Computed values

* CoNiSi [F-43m, cubic], on the lattice of PtNiSi: r2SCAN meta-GGA net magnetization 0.72 μ_B/atom
* ordered GaSe0.5S0.5, 2D form, +2% biaxial strain in its plane: revPBE (remark: doubtful) electron affinity 4.21 eV
* Co [Fm-3m], spins alternating (111) planes: WC net magnetization 0.00 μ_B/atom; vs expt.: Co (close-packed cubic, Fm-3m): saturation moment per atom 1.7 μB
* NbSnSe4, 2D form: WC density of states within about 0.2 eV of the Fermi energy 0.438 states/eV per atom
* ordered Sn0.2Si0.8C [P3m1, trigonal], +1.5% biaxial strain in the (0001) plane: DFT-LDA computed smallest direct gap 2.448 eV
* wurtzite GaSb [P63mc], at 2 GPa: r2SCAN meta-GGA cell volume per atom 27.8 Å^3/atom
* InGaAsSb [Pmm2]: r2SCAN meta-GGA cell volume per atom 28.7 Å^3/atom
* O3-type NaCrS2 [R-3m, rhombohedral], -2% biaxial strain in the (0001) plane: DFT (PBEsol) lattice parameter along the a axis 3.466 Å, c lattice constant 19.54 Å, theoretical density 3.409 g/cm³, average nearest-neighbor distance ⟨dNN⟩ 2.487 Å, shortest Cr nearest-neighbour distance 2.381 Å, longest Cr bond length in the first coordination shell 2.381 Å; vs expt.: unstrained NaCrS2 (caswellsilverite, R-3m): a = 3.55, c = 19.5 Å, density 3.3 g/cm³ (calculated from cell, X-ray)
* SiIn [P6_3mc, hexagonal]: DFT-LDA density of states within about 0.2 eV of the Fermi energy 0.438 states/eV per atom, Fermi velocity averaged over the Fermi surface 8.296 10⁵ m/s, E − E(I-4m2) 113.9 meV/atom
* Cu3GeO4 [Cm], on the lattice of Sn3GeO4: DFT (PBE) density of states within about 0.2 eV of the Fermi energy 0.783 states/eV per atom, spin polarization around the Fermi energy 2.76 %, largest local spin magnetic moment μ_spin 0.095 Bohr magnetons
* SrAl2TiO6 [R32], at 2.5 GPa: DFT (PBEsol) (remark: doubtful) me* 1.81 m_e
* MgSn5O6 [Pm, monoclinic]: r²SCAN+D3(BJ) mh* (harmonic average over directions) 0.822 m_e
* Cd3F2Br2Cl2 [Fmmm, orthorhombic], -1% uniaxial strain along [001]: DFT (PBE) (remark: doubtful) mh* (harmonic average over directions) 1.060 m_e
* PbSnO2, 2D form, +3.2% biaxial strain in its plane: DFT-LDA mh* (harmonic average over directions) 3.661 m_e
* Co2IrSi6 [P-3m1, trigonal]: r2SCAN meta-GGA enthalpy of formation -0.44 eV atom⁻¹
* K2PdCl4 [P4/mmm], -0.75% biaxial strain in the (001) plane: DFT (PBEsol) cell volume per atom 28.2 Å^3/atom; vs expt.: unstrained K2PdCl4 (P4/mmm): volume 28.77 Å³/atom (diffraction)
* Cd6S3Se2Te [Cm]: DFT (PBEsol) mh* (harmonic average over directions) 0.213 m_e
* B20 NiSi [P213], +2% biaxial strain in the (001) plane: r2SCAN meta-GGA density of states within about 0.2 eV of the Fermi energy 0.306 states/eV per atom
* Ba2CaWO6 [I4/m, tetragonal], -3% biaxial strain in the (110) plane: r2SCAN meta-GGA (remark: doubtful) me* 0.85 m_e
* Al4PAs2Sb [Pm]: PET-MAD-S 1.6+D3(BJ) (machine-learned potential) cell volume per atom 23.4 Å^3/atom
* GeC3O8 [C2, monoclinic]: SevenNet-l3i5 (machine-learned potential) G_Hill 64.97 GPa, polycrystalline Young's modulus (Hill) 154.5 GPa, Poisson's ratio (Hill) 0.189, polycrystalline longitudinal sound velocity 6.966 km/s, polycrystalline shear wave velocity 4.315 km/s, θD from the mean sound velocity 671.6 K
* Li2Mn3GaO6 [C2, monoclinic]: PBE+U enthalpy of formation -2.12 eV atom⁻¹
* Li4CaHgSn2 [R-3m, rhombohedral]: DFT (PBE) enthalpy of formation -0.42 eV atom⁻¹
* double perovskite Cs2AgInBr6 [Fm-3m, cubic]: PBE+D3(BJ) (remark: without LO-TO splitting) maximum zone-center phonon frequency (no LO-TO splitting) 165 1/cm